## Mg2ZrPbO6 (R3), cell parameters taken from Mg2ZrSnO6
RS-DDH results
theoretical smallest valence-to-conduction band gap at the same k-point: 4.372 eV

## Sc6WO12 (R-3), pressurized to 3 GPa
M11 results
theoretical smallest valence-to-conduction band gap at the same k-point: 10.35 eV

## sodium tin trichloride (Cm)
GW (G₀W₀@r2SCAN) results
theoretical smallest valence-to-conduction band gap at the same k-point: 5.256 eV

## Hf2TiSSe5 (P3m1)
HSE06+D3 results
theoretical smallest valence-to-conduction band gap at the same k-point: 0.827 eV

## Pb5SO8 (P21/c)
GW (G₀W₀@PBE) results
theoretical smallest valence-to-conduction band gap at the same k-point: 3.133 eV

## Cs2InBiI6 (Fm-3m)
evGW0@r2SCAN results
theoretical smallest valence-to-conduction band gap at the same k-point: 0.975 eV

## Sr5Bi2OTe (P4/mmm)
DD-PBE0 results
theoretical smallest valence-to-conduction band gap at the same k-point: 1.243 eV

## TaNO (C2/m), +1.6% biaxial strain in the (100) plane, other dimensions held
HSE06 hybrid DFT results
theoretical smallest valence-to-conduction band gap at the same k-point: 3.484 eV
strain-induced change in total energy: 11.38 meV per atom
mean in-plane stress σ_∥ (positive = tensile): 8.575 GPa
measured: unstrained TaNO (C2/m): smallest direct gap 2.59 eV (powder, optical)

## Hf2SnS4Se2 (P3m1), pressurized to 2 GPa
HSE06+D3 results
theoretical smallest valence-to-conduction band gap at the same k-point: 2.030 eV
harmonic average of the effective mass of holes over crystal directions: 0.329 m₀

## Mg2Hg2ZnSe5 (Imm2), cell parameters taken from Mg2Cd2ZnSe5
DFT (PBEsol) results
theoretical smallest valence-to-conduction band gap at the same k-point: 0.588 eV

## RbScGaF7 (Amm2), [001] axis strained uniaxially by +2.4%
HSE06 hybrid DFT results
theoretical smallest valence-to-conduction band gap at the same k-point: 7.048 eV
strain-induced change in total energy: 1.663 meV per atom
applied uniaxial stress (σ > 0 for tension): 1.931 GPa

## Mg2SnSiN4 (I-42m), [001] axis strained uniaxially by +0.5%
DSH results
theoretical smallest valence-to-conduction band gap at the same k-point: 3.760 eV
median energy of optical excitations: 9.368 eV

## RbKN6 (I422)
evGW0@r2SCAN results
theoretical smallest valence-to-conduction band gap at the same k-point: 7.544 eV

## Al7P6Sb (Cm), -0.75% uniaxial strain along [010]
DSH results
theoretical smallest valence-to-conduction band gap at the same k-point: 1.279 eV

## Al4S4SeTe (C2/m)
DFT (PBEsol) results
theoretical smallest valence-to-conduction band gap at the same k-point: 1.111 eV

## Ge2ZnO3 (P21/m), on the lattice of Sn2ZnO3
r2SCAN0 results
theoretical smallest valence-to-conduction band gap at the same k-point: 3.429 eV

## C4H5IN2O (P-1)
PBE0-1/3 results
theoretical smallest valence-to-conduction band gap at the same k-point: 6.261 eV

## lithium hexafluorostannate (P321), -1% (10-10) biaxial strain
DFT (PBEsol) results
remark: doubtful: the cell isn't fully relaxed
theoretical smallest valence-to-conduction band gap at the same k-point: 5.413 eV

## Hg3Pb2S2Te3 (Cm)
WC results
theoretical smallest valence-to-conduction band gap at the same k-point: 0.589 eV

## Al3SbO7 (R3m)
HSE06 hybrid DFT results
theoretical smallest valence-to-conduction band gap at the same k-point: 4.311 eV
harmonic average of the effective mass of holes over crystal directions: 2.440 m₀

## Ga6P3AsSb2 (P3m1)
HSE06 hybrid DFT results
theoretical smallest valence-to-conduction band gap at the same k-point: 0.371 eV
harmonic average of the effective mass of holes over crystal directions: 0.166 m₀

## indium sulfide (P2_1/m)
SOGGA results
theoretical smallest valence-to-conduction band gap at the same k-point: 1.305 eV
measured: In2S3 (β, I41/amd): smallest direct gap 2.03 eV (300 K, optical)

## rutile GeO2 (P42/mnm)
GW (G₀W₀@PBE) results
theoretical smallest valence-to-conduction band gap at the same k-point: 3.630 eV
measured: band gap 4.6 eV (rutile)

## W3S2Se2Te2 (P3m1), pressurized to 1 GPa
CAM-B3LYP results
remark: doubtful: the step to a band edge, which was taken from another method's bands, may not hold here
theoretical smallest valence-to-conduction band gap at the same k-point: 4.580 eV

## Sn5STe4 (R-3m), +2% biaxial strain in the (10-10) plane
GAM results
theoretical smallest valence-to-conduction band gap at the same k-point: 0.440 eV

## InAl3BN5 (Cm)
r2SCANh results
theoretical smallest valence-to-conduction band gap at the same k-point: 3.432 eV

## alpha-magnesium pyrovanadate
HSE06 hybrid DFT results
theoretical smallest valence-to-conduction band gap at the same k-point: 4.923 eV

## Cs2KHSe2O8 (C2/m)
HSE06 hybrid DFT results
theoretical smallest valence-to-conduction band gap at the same k-point: 6.095 eV

## C10H11NTe (P-1), pressurized to 1 GPa
optPBE-vdW results
theoretical smallest valence-to-conduction band gap at the same k-point: 2.756 eV

## GeAsS3 (C2/m)
B3PW91 results
theoretical smallest valence-to-conduction band gap at the same k-point: 2.799 eV
median energy of optical excitations: 5.365 eV

## Ba3SSe2 (Immm), shear strain of +3% between the [001] and [100] directions
vdW-DF-C09 results
theoretical smallest valence-to-conduction band gap at the same k-point: 2.421 eV

## GaAlTe3 (Cmc21)
HSE12 results
theoretical smallest valence-to-conduction band gap at the same k-point: 1.698 eV
median energy of optical excitations: 4.898 eV